Computed values

Within PBE, MgF2 (Pa-3) is found to have a static ε_r of 9. Experiment gives MgF2 (P42/mnm) a static permittivity of 5 (bulk value).
InSe (P63/mmc) was studied in r2SCAN+D4, where its mean atomic volume equals 25 A^3/atom.
Heusler FeCo2In (Fm-3m) was studied in PBE, where its net magnetic moment μ equals 1.3 Bohr magnetons per atom.
Within PET-MAD-S 1.6+D3(BJ) (machine-learned potential), YPtBi (F-43m) (+2% uniaxial strain along [111], other dimensions held) (remark: without LO-TO splitting) is found to have an ω_max(Γ) of 156 cm⁻¹.
AuCu2In (F-43m) was studied in rVV10, where its average DOS within approximately ±0.2 eV of the Fermi level equals 0.280 states/eV per atom and its average Fermi velocity equals 12.51 10⁵ m/s.
ordered ZnSe0.5Te0.5 (Pmn21) was studied in PBEsol+D3, where its CBM effective mass equals 0.09 m_0.
ordered In0.5Ga0.5Te (C2/m) was studied in r2SCAN, where its mean distance d_avg of the 6 nearest atoms from the In site equals 3.061 Å.
NbS2 (P63/mmc) (at p = 8 GPa) was studied in SCAN, where its average DOS within approximately ±0.2 eV of the Fermi level equals 0.797 states/eV per atom.
wurtzite Si0.5Ge0.5 (ε_[1-100] = +1%, uniaxial) was studied in HSE06@PBE, where its calculated band gap equals 0.9 eV. In the lab, Si0.5Ge0.5 (alloy, amorphous) shows an optical gap of 1.45 eV (film, hydrogenated a-Si,Ge:H, about 50 at.% Ge, glow discharge, Tauc plot).
ordered Mg0.5Zn0.5Se (P4/mmm) ([110]–[001] shear strain: +6.75%) was studied in WC (remark: doubtful), where its average DOS within approximately ±0.2 eV of the Fermi level equals 0.147 states/eV per atom.
Within optB86b-vdW, a two-dimensional crystal of ZrSSe (remark: doubtful) is found to have a CBM depth below vacuum of 5.3 eV.
CuZnSn2O6 (R3) was studied in PBE+D3, where its net magnetic moment μ equals 0.1 Bohr magnetons per atom.
Within SevenNet-0 (machine-learned potential), ordered Sn0.6Si0.4 (Cm) is found to have a Debye temperature Θ_D from the average sound velocity of 203.8 K.
Within PBE, ordered Ga0.5In0.5P0.5Sb0.5 (Pmm2) (+2% biaxial strain parallel to (001), zero out-of-plane strain) (remark: without LO-TO splitting) is found to have an ω_max(Γ) of 274 cm⁻¹.
Within PET-MAD-S 1.6 (machine-learned potential), ordered Ta0.5Nb0.5As0.25P0.75 (C2) is found to have a lowest ω_opt(Γ) (< 0 if imaginary) of 104.0 cm⁻¹.
Within PBEsol, MgZn2O3 (Imm2) (ε_[001] = -2.4%, uniaxial) is found to have a mean atomic volume of 12 A^3/atom.
Nb3VSe4Te4 (P3m1) ((10-10) plane strained biaxially by +3%) was studied in PBE+D3(BJ) (remark: doubtful), where its average DOS within approximately ±0.4 eV of the Fermi level equals 0.721 states/eV per atom and its degree of spin polarisation around E_F equals -3.27 %.
BaSrOSe (P4/mmm) was studied in PBE, where its unit-cell parameter a equals 4.178 Å, its c-axis lattice parameter equals 6.312 Å, its calculated density equals 4.822 g/cm³, its ⟨d_NN⟩ equals 2.954 Å, its d_min(O–first shell) equals 2.954 Å and its longest O bond length in the first coordination shell equals 3.156 Å.
In2AlSb3 (I-4m2) was studied in PBEsol, where its mean atomic volume equals 33 A^3/atom.
Within GW (G0W0@PBE), periclase (MgO) (ε_[111] = -1.6%, uniaxial) is found to have a calculated E_g^dir of 7.671 eV. Experimentally, unstrained MgO (Fm-3m) has a band gap of 7.8 eV.
Within PBEsol+D3(BJ), Cs2AgSbCl6 double perovskite (Fm-3m) (+2% biaxial strain in the (110) plane) is found to have a CBM effective mass of 0.35 m_0.
CaMgNF (I-4m2) was studied in PBE, where its mean atomic volume equals 14 A^3/atom.
Within GFN1-xTB (tight binding), ordered Sn0.25Si0.75C (P-43m) (ε_[111] = +1%, uniaxial) is found to have a lowest ω_opt(Γ) (< 0 if imaginary) of 188.0 cm⁻¹.
Li3PO4 (I4/mmm) was studied in PBEsol, where its lowest ω_opt(Γ) (< 0 if imaginary) equals -522.0 cm⁻¹.
Within PBE, Si-III is found to have a unit-cell parameter a of 6.662 Å, a calculated density of 2.523 g/cm³, a ⟨d_NN⟩ of 2.335 Å, a d_min(Si–first shell) of 2.335 Å and a longest Si bond length in the first coordination shell of 2.398 Å. Measurements on Si (Ia-3) find a = 6.636 Å (Si-III (BC8), metastable, recovered to ambient pressure) and a density of 2.559 g/cm³ (Si-III (gamma), cubic, metastable, after pressure release).
PdTaNbSe6 (Cm) (+1.5% biaxial strain parallel to (001), zero out-of-plane strain) was studied in LDA, where its average DOS within approximately ±0.2 eV of the Fermi level equals 0.166 states/eV per atom.
Within PBE, P-Ti3AlC is found to have an average DOS within approximately ±0.2 eV of the Fermi level of 0.605 states/eV per atom, an isotropically averaged Drude plasma energy of 3.030 eV and a direction-averaged ρλ of 16.21 10⁻¹⁶ Ω m².
ordered ZnSe0.4Te0.6 (R3m) was studied in PBE, where its mean atomic volume equals 27 A^3/atom.
Within PBE, ZrSiO4 (F-43m) is found to have a calculated density of 2.135 g/cm³, a ⟨d_NN⟩ of 1.695 Å, a unit-cell parameter a of 8.293 Å and a mean distance d_avg of the 4 nearest atoms from the Zr site of 1.947 Å. Experiment gives ZrSiO4 (α, I41/amd) a density of 4.7 g/cm³.
Within PBEsol+D3, ordered Sn0.5Ge0.5O2 (P321) (at p = 1 GPa) is found to have a calculated E_g^dir of 2.371 eV.
Within PBE, PbMoCSn (Pmm2) is found to have a ΔH_f of 0.8 eV per atom.
Sr3ZrTi2O9 (P-3m1) was studied in SevenNet-0 (machine-learned potential), where its ΔH_f equals -3.2 eV per atom.